Computed values

Formula, Symmetry, System, Functional, Remark, Result, lab value
tetragonal ZrOS, "P4/nmm, No. 129", "gap: HSE06, wavelength: 589, thickness: 500", "r²SCAN with independent particles and HSE06's gap, where absorption reaches 1 per μm", 0.81 eV above the gap, photon energy at which absorption reaches 1 per μm 2.42 eV, -
YAl3N4, Cm, -, r²SCAN, -, density 3.84 g/cm³; energy above competing phases 276 meV/atom; cohesive energy 5.69 eV/atom, -
Tb(SeO3)Cl, Pnma, (010) surface, "DD-RSH-CAM, as a correction to r²SCAN+rVV10", 4f levels left out, ionisation energy by DD-RSH-CAM 9.38 eV; electron affinity by DD-RSH-CAM 1.59 eV, -
tetragonal BaO2, "I4/mmm, No. 139", -, r²SCAN+rVV10, -, "density-of-states mass of the electrons 0.65 mₑ; density-of-states mass of the holes 6.07 mₑ; electrons' least distance to the next band, among the states near their edge 1.70 eV; electron mass in the lightest direction 0.43 mₑ; electron mass in the heaviest direction 1.54 mₑ; distance from the electrons' edge to the other spin's 0.00 eV", -
MnCo3Si4, "R3, No. 146", "(11-23)-oriented surface, slab: large", r²SCAN, -, adsorption energy of S by r2SCAN -1.61 eV, -
Mg2SnGeN4, "Pmn21, No. 31", P at an interstitial site (P_{i}), "r²SCAN, against HSE06's band edges", -, "defect's donor level, below the conduction-band bottom 0.75 eV; defect's deepest level, from the nearer band edge 1.24 eV", -
La3GaO6, Cmc21, -, r²SCAN+rVV10, -, magnetic moment 0.00 μB/atom, -
Nb2VC2, "C2/m, No. 12", (010)-oriented surface, r²SCAN, -, work function 4.14 eV, -
Sr6ZrO8, Fm-3m, -, r²SCAN0, -, computed band gap 6.33 eV, -
spinel MnFe2O4, Fd-3m, "gap: HSE06, wavelength: 589, thickness: 500", r²SCAN+U, -, computed Kane energy of the transition across the least direct gap 0.03 eV, -
Sr2GaSbO6, I4/m, -, HSE06, -, computed band gap 3.21 eV, "band gap 3.52 eV (powder, 295 K, diffuse reflectance)"
TiNbB2, "Amm2, No. 38", (111)-oriented surface, r²SCAN, -, surface energy 3.03 J/m2, -
Sr2Sc2O5, "C2/m, No. 12", start: r²SCAN, G0W0@r²SCAN, -, least direct gap by G0W0 from r2SCAN 5.86 eV; excess of the least direct gap over the band gap by G0W0 from r2SCAN 0.06 eV, -
LaRh2Sn4, "Pnma, No. 62", -, r²SCAN, -, formation energy -0.68 eV/atom, -
Y6C2N, C2/m, (10-1) surface, r²SCAN, -, work function 3.51 eV, -
Ga2TeS2, "I41md, No. 109", -, DD-r²SCANH with spin-orbit coupling, -, computed band gap 3.39 eV, -